First-principles data

PbSSnTe (010) surface (P21/m, #11), d_slab = 6.5 Å by PBEsol => VBM depth below vacuum 4.4 eV
scheelite-type CaMoO4 by PBEsol+U => computed largest gap near EF 3.293 eV, computed HOMO-LUMO gap 3.293 eV; vs measured: band gap = 4.5 eV (tetragonal scheelite, single crystal, optical absorption)